DFT results

compound  symmetry  case  theory  result  experiment
Sn5O6  P21/c  -  r2SCAN+rVV10  bulk modulus B_0 34 GPa  -
tetragonal V2Al5Ge (vanadium aluminum germanide)  P4/mmm, tetragonal  -  r²SCAN  ΔE vs. competing phases 49 meV per atom; total DOS at the Fermi energy 0.07 per eV per atom  -
triclinic Y4Zr3O12 (yttrium zirconium oxide)  P-1, triclinic  (111) surface  r²SCAN  γ_surf 1.0 J m⁻²  -
monoclinic MoTeSe  C2/m, monoclinic  (100) surface  r2SCAN+rVV10  work function φ 4.9 eV  -
cubic barium iodide (BaI2)  Fm-3m, cubic  -  HSE  cell volume per atom 48 Å³ per atom  BaI2 (Pnma): volume = 42.18 Å³/atom (diffraction)
cubic TiFeCoAl intermetallic  F-43m, cubic  (110) surface  r2SCAN+rVV10  ionization potential (semilocal DFT) 4.68 eV; CBM depth below vacuum (semi-local functional) 4.24 eV  -
CaMoO3  Pnma  -  r2SCAN+U  site magnetic moment (max.) 1.02 μ_B; J_s 0.00 T; FM stabilisation energy against the most favourable competing order -62 meV per magnetic atom  -
orthorhombic HfFeP (hafnium iron phosphide)  Pnma, orthorhombic  -  r²SCAN  bulk modulus B_0 171 GPa  -